We ran DFT-HSE06 on TaCoRh2 (P4/mmm) and found that its calculated band gap is 0.0 eV.
When CsLi2Sb (R-3m) is calculated with DFT-PBEsol, the calculated band gap is 0.6 eV.
We ran HISS on SnTiZr (#129) and found that its calculated band gap is 0.0 eV.
When InSi<sub>5</sub> (#123) (constrained to the InAl<sub>5</sub> lattice) is calculated with DFT-HSE06, the calculated band gap is 0.0 eV.
We ran HSE06+D3 on In3AlS6 (Cm) (at 6 GPa) (remark: doubtful: two programs disagree under rVV10) and found that its calculated band gap is 1.0 eV.
When Ca2Mg3Pd2 (C2/m) (-1% biaxial strain in the (001) plane) is calculated with DFT-PBEsol, the calculated band gap is 0.0 eV.
When Al<sub>2</sub>SbAs (#123) is calculated with DFT-HSE06, the calculated band gap is 0.0 eV.
When Zn<sub>3</sub>AuZr<sub>4</sub> (#123) is calculated with DFT-HSE06, the calculated band gap is 0.0 eV.
When Zn4Se3Te (Pmm2) (+1.8% shear strain between [100] and [001]) is calculated with SOGGA11-X, the calculated band gap is 3.9 eV.
When Rh<sub>2</sub>Ta (#194) is calculated with DFT-PBEsol, the calculated band gap is 0.0 eV.
When Nb3VSi2C2 (P3m1) (on the lattice of Nb3VGa2C2) is calculated with DFT-HSE06, the calculated band gap is 0.0 eV.
We ran DFT (LDA) on PtSnTe3S (P3m1) and found that its calculated band gap is 0.0 eV.
We ran HSEsol on TlLiS (#156) (remark: doubtful: the k-points may have missed a band edge, or a crossing of bands) and found that its calculated band gap is 1.9 eV.
When Cd<sub>2</sub>ZnC<sub>3</sub>N<sub>6</sub> (#12) ((010)-plane biaxial strain: +2%) is calculated with DD-RSH-CAM, the calculated band gap is 4.6 eV.
When tetragonal germanium dioxide is calculated with revM11, the calculated band gap is 9.7 eV. As measured, GeO2 (P42/mnm) has a band gap of 4.68 eV (rutile, 10 K, optical absorption).
We ran rVV10 on SbTeS<sub>2</sub> (#1) and found that its calculated band gap is 0.2 eV.
We ran RS-DDH on Mg<sub>3</sub>PCl<sub>3</sub> (#6) and found that its calculated band gap is 4.0 eV.
When VNbCaO<sub>6</sub> (#8) is calculated with evGW0@PBEsol, the calculated band gap is 5.2 eV.
We ran DFT-HSE06 on Ca3N2 (P-3m1) and found that its calculated band gap is 2.7 eV. In experiments on Ca3N2 (α, anti-bixbyite, Ia-3), the band gap is 1.55 eV.
When TeSe<sub>3</sub>O (#1) ((010)-plane biaxial strain: -2%) is calculated with DFT-r2SCAN, the calculated band gap is 1.4 eV.
When Al<sub>6</sub>ZrSc<sub>2</sub> (#191) is calculated with DFT (LDA), the calculated band gap is 0.0 eV.
When InGeSbS (P3m1) is calculated with HSE06+D3(BJ) (remark: doubtful: the cell may not be fully relaxed), the calculated band gap is 0.6 eV.
When InF (I4/mmm) is calculated with B1WC, the calculated band gap is 1.7 eV.
When Al<sub>3</sub>GaN<sub>4</sub> (#166) ((0001)-plane biaxial strain: -1%) is calculated with MN15, the calculated band gap is 6.9 eV. Experiment gives Al0.75Ga0.25N (alloy, wurtzite, P63mc) a band gap of 5.25 eV (film, 300 K, deep-UV photoluminescence).